Computed values

r2SCAN gives WRuIrRh (space group Pmmm) an EPC constant λ of 0.302 and an electron mean free path λ (300 K) of 12.91 nm. r2SCAN gives ilmenite-type ZnSiO3 (space group R-3) a volumetric mass density of 5.241 g/cm3, a mean nearest-neighbor separation of 1.811 angstrom, a unit-cell parameter a of 4.748 angstrom, a c lattice constant of 13.77 angstrom and a Si-site bond length averaged over the 6 nearest neighbours of 1.791 angstrom. In experiments on it, the density is 5.253 g/cm³ (ilmenite, X-ray density, powder X-ray diffraction) and a = 4.746, c = 13.757 Å (ilmenite). r2SCAN predicts that RbK₂P (space group Fm3̄m) has an atomic volume of 31.8 Å³ per atom. HISS gives RuIn₃ (space group P4₂/mnm) ([110] axis strained uniaxially by +0.8%) a computed direct gap Eg,dir of 1.191 eV, a ΔE vs. the undeformed cell of 0.663 meV/atom and an applied uniaxial stress (σ > 0 for tension) of 1.209 GPa. optB88-vdW gives SrGaB₂O₆ (space group R3̄) a DOS near EF (about ±0.2 eV) of 0.722 states/eV per atom. r2SCAN gives CdZn2S2Se (space group I-4m2) (at 1 GPa) a computed band-gap energy of 1.87 eV. HISS predicts that Ba₂Pd₂SiGe₅ (space group Amm2) (applied [010]–[100] shear of +1.2%) has a DOS near EF (about ±0.2 eV) of 0.293 states/eV per atom, a ΔE vs. the undeformed cell of 0.167 meV/atom and a shear stress component of 0.226 GPa. r2SCAN+D3(BJ) predicts that MgAu₂F₈ (space group C2/m) (under biaxial strain of -4.5% in the (001) plane, other dimensions fixed) has a mean nearest-neighbor separation of 1.914 angstrom, a minimum distance from Au to its nearest neighbors of 1.905 angstrom and a maximum first-shell bond length around gold of 1.929 angstrom. r2SCAN predicts that CdZn₂In₂O₆ (space group R3m) (at p = 2.5 GPa) (remark: without LO-TO splitting) has a highest phonon wavenumber at q = 0 (without LO–TO splitting) of 693 cm-1. PET-OMAD-S (machine-learned potential) predicts that Sc₃As₂S (space group P3̄m1) (+1.2% (0001) biaxial strain) has an atomic volume of 19.2 Å³ per atom. SCAN gives In4Al2AsP5 (space group P3m1) a heat of formation of -0.43 eV atom⁻¹. r2SCAN predicts that FrRbK2OI2 (space group I4mm) has a unit-cell parameter a of 5.464 angstrom, a c lattice constant of 18.69 angstrom, a volumetric mass density of 3.909 g/cm3 and a mean nearest-neighbor separation of 3.008 angstrom. rVV10 predicts that WVMo₂S₈ (space group P6̄m2) has a second-order elastic constant C13 of 12.83 GPa, a second-order elastic constant C33 of 55.98 GPa, a second-order elastic constant C44 of 12.51 GPa, a largest single-site spin moment (m_max) of 0.780 μB and a VRH Poisson's ratio of 0.249. PBEsol+DMFT predicts that TiAuGa (space group F4̄3m) has a largest persistent d-electron local moment in the paramagnet of 0.011 μB and a largest instantaneous d-shell magnetic moment of 1.626 μB. GW (G0W0@r2SCAN) predicts that Mg₃Cd₃Se₂Te₄ (space group P3m1) (under biaxial strain of +1% in the (0001) plane, other dimensions fixed) has a computed band-gap energy of 2.04 eV. CHGNet 0.3.0 (machine-learned potential) gives Sr₂Bi₂O₇ (space group Imma) ([001] axis strained uniaxially by -1.6%) a ΔE vs. the undeformed cell of 1.550 meV/atom and an applied uniaxial stress (σ > 0 for tension) of -1.938 GPa. LDA gives Sc₃CoNi₂ (space group P4/mmm) a magnetic moment of 0.00 μB/atom. PBEsol predicts that Cs₂PbH₄ (space group I4/mmm) has an atomic volume of 23.0 Å³ per atom. r2SCAN predicts that CoLi₇ (space group I4/mmm) has a volumetric mass density of 1.237 g/cm3, a mean nearest-neighbor separation of 2.816 angstrom, a unit-cell parameter a of 4.193 angstrom, a c lattice constant of 16.41 angstrom and a Li-site bond length averaged over the 12 nearest neighbours of 2.964 angstrom. HSE06 gives Ca4Ni3PtGa2 (space group Cm) a heat of formation of -0.51 eV atom⁻¹. PBEsol gives Li2In2S3Se (space group C2) an effective mass of electrons of 0.26 m0. HISS gives CaBiO₃ (space group R3) (at p = 5 GPa) a computed band-gap energy of 3.76 eV. r2SCAN predicts that BaTl₂Te₄ (space group Cccm) has a unit-cell parameter a of 7.331 angstrom, a lattice constant b of 12.21 angstrom, a c lattice constant of 12.42 angstrom, a volumetric mass density of 6.314 g/cm3 and a mean nearest-neighbor separation of 2.977 angstrom. r2SCAN-L gives rock-salt scandium monosulfide ([110] axis strained uniaxially by +2.4%) an atomic volume of 17.8 Å³ per atom. Experimentally, unstrained ScS (Fm-3m) has a volume of 17.23 Å³/atom (diffraction). HSE06 predicts that MgSnSSe (space group C2/m) has a max. Γ phonon freq. (computed cell) of 346.3 cm-1. r2SCAN+D3(BJ)-ATM gives MgSc₂In₃ (space group P2/m) a DOS near EF (about ±0.4 eV) of 0.576 states/eV per atom. LDA gives YCu₄Si₂ (space group I4/mmm) (remark: doubtful: it includes the strain energy of another functional's geometry) a heat of formation of -0.23 eV atom⁻¹. PET-OMat-S (machine-learned potential) gives NaAuBaTeSe (space group P2) an atomic volume of 34.0 Å³ per atom. LDA gives Nb₄AsP₃ (space group Pmm2) (-1.5% (001) biaxial strain) a DOS near EF (about ±0.2 eV) of 0.179 states/eV per atom. HSE06 gives GeBi₂Te₄ (space group R3̄m) (uniaxial strain ∥ [0001]: -1.5%, transverse dimensions constant) a computed direct gap Eg,dir of 0.942 eV. In the lab, unstrained GeBi2Te4 (R-3m) shows a band gap of 0.23 eV. r2SCAN predicts that MgTaIr₂ (space group P4/mmm) has a DOS near EF (about ±0.2 eV) of 0.513 states/eV per atom and a ⟨vF⟩ of 6.127 10⁵ m/s. optB88-vdW gives Ti₂RuAl₅ (space group Cmmm) a heat of formation of -0.47 eV atom⁻¹.